Simulation summary

Q: What does DD-r2SCANH give for CsTaF6 (space group R-3m)?
A: The calculated band gap is 12.41 eV.

Q: What does r²SCAN give for CoB (space group Pnma)?
A: The volume is 7.6 Å³/atom.
In experiments on it, the volume is 7.86 Å³/atom (diffraction).

Q: What does SevenNet-0 (machine-learned potential) give for ZnIn4P4Se (space group R3m, no. 160)?
A: The bulk modulus is 55 GPa.

Q: What does HISS give for Ti2Ag (space group Fmmm, no. 69)?
A: The calculated band gap is 0.00 eV.

Task: estimate the r²SCAN result for UCo2In (space group Fm-3m, no. 225) (remark: doubtful).
Answer: net moment 0.56 μB/atom

Task: estimate the revTPSS result for InScPt2Ga2 (space group P-3m1, no. 164) (at 2.5 GPa).
Answer: calculated band gap 0.00 eV

Q: What does HSE06 give for Si3NbC2N2 (space group R3m)?
A: The calculated band gap is 0.00 eV.

Q: What does PET-OMAD-S (machine-learned potential) give for MgGeO3 (space group Pbca)?
A: The volume is 11.3 Å³/atom.
Experimentally, MgGeO3 (C2/c) has a volume of 10.88 Å³/atom (293 K, diffraction).

Task: estimate the r2SCAN0 result for rhombohedral BiFeO3 (space group R3c, no. 161) (+3.6% shear strain between [1-100] and [11-20]).
Answer: calculated smallest direct gap 4.780 eV and largest spin moment on one atom 4.153 μB
When unstrained BiFeO3 (rhombohedrally distorted perovskite, R3c) is measured, the ordered moment is 4.11 μB (single crystal, for Fe).

Q: What does PET-OMat-S (machine-learned potential) give for Ru9Ir (space group P-6m2, no. 187)?
A: The volume is 13.8 Å³/atom.

Q: What does HSE06 give for YScTl2Se4 (space group P2/m, no. 10)?
A: The density is 6.432 g/cm³, the mean distance to the nearest neighbour is 2.905 Å, the lattice constant a is 7.044 Å, the lattice constant b is 4.068 Å, the lattice constant c is 8.083 Å and the β of the conventional cell is 106.9 °.

Task: estimate the r²SCAN result for HfTaVN3 (space group P3m1, no. 156).
Answer: energy of formation -1.37 eV/atom